Computed values

Calculations on BaMnZnF₆ in P312 with HSE06 yield a net magnetic moment μ of 0.56 Bohr magnetons per atom.
Calculations on HfV₃O₈ in C2/m with AM05 yield a net magnetic moment μ of 0.25 Bohr magnetons per atom.
Calculations on FePt₂Pd₆ in C2/m with HSE06 yield a net magnetic moment μ of 0.74 Bohr magnetons per atom.
With GGA-PBEsol, we obtain for NiRhPdGa in F4̄3m (ε_biax = +2% in the (001) plane) a net magnetic moment μ of 0.21 Bohr magnetons per atom.
With r²SCAN, we obtain for Li2MnTeO6 in R3 (spins parallel) a net magnetic moment μ of 0.30 Bohr magnetons per atom.
Calculations on CaMnAsH in P4/nmm (at 5 GPa) with v2-sregTM yield a net magnetic moment μ of 0.44 Bohr magnetons per atom.
With HISS, we obtain for FeV₂TeO₅ in Cm a net magnetic moment μ of 0.67 Bohr magnetons per atom.
With BEEF-vdW, we obtain for Mn₄Pt₂CuAu in C222 a net magnetic moment μ of 0.02 Bohr magnetons per atom.
With TM, we obtain for W₂Co₈NiGa in P3m1 a net magnetic moment μ of 0.79 Bohr magnetons per atom.
With GGA-PBEsol, we obtain for Fe₄Co in C2/m a net magnetic moment μ of 2.26 Bohr magnetons per atom.
Calculations on Cs₂RuCl₂Br₄ in I4/mmm with LAK yield a net magnetic moment μ of 0.22 Bohr magnetons per atom.
Calculations on UIn3 in Pm-3m with TM (remark: not the ground state) yield a net magnetic moment μ of 0.67 Bohr magnetons per atom.
Calculations on MnCo₄In₃ in R3̄m with r²SCAN yield a net magnetic moment μ of 0.94 Bohr magnetons per atom.
With HSEsol, we obtain for SrCr7O12 in Im-3 a net magnetic moment μ of 1.00 Bohr magnetons per atom.
With HSE06, we obtain for NiRuF₆ in P312 a net magnetic moment μ of 0.50 Bohr magnetons per atom.
Calculations on SrCaFeGeO₆ in F4̄3m (cell parameters taken from SrCaFeSnO₆) with LDA (VWN) yield a net magnetic moment μ of 0.40 Bohr magnetons per atom.
With HSEsol, we obtain for LiLa2FeO6 in R-3 (-3% biaxial strain in the (11-20) plane) (remark: not the ground state) a net magnetic moment μ of 0.30 Bohr magnetons per atom.
Calculations on Fe₆Pt₅Ni in Immm with BEEF-vdW yield a net magnetic moment μ of 1.61 Bohr magnetons per atom.
Calculations on Ca₂Ti₂As₂OCl₂ in I4/mmm ((001) biaxial strain, ε∥ = +1.5%, ε⊥ = 0) with HSE06 yield a net magnetic moment μ of 0.22 Bohr magnetons per atom.
With MS-PBEl, we obtain for FeHf2Ga2 in P4/mbm a net magnetic moment μ of 0.28 Bohr magnetons per atom.
Calculations on CuPtF6 in P-1 with r²SCAN yield a net magnetic moment μ of 0.12 Bohr magnetons per atom.
With LDA, we obtain for MoTaSeTe3 in P3m1 a net magnetic moment μ of 0.00 Bohr magnetons per atom.
When unstrained UAuSb2 (P4/nmm) is measured, the saturation moment per atom is 0.2 μB (1.9 K, spontaneous magnetization). With HSE06, we obtain for UAuSb2 in P4/nmm (+2% biaxial strain in the (001) plane) a net magnetic moment μ of 0.00 Bohr magnetons per atom.
Calculations on ZrMo₂CrN₄ in P3m1 with GGA-PBEsol yield a net magnetic moment μ of 0.15 Bohr magnetons per atom.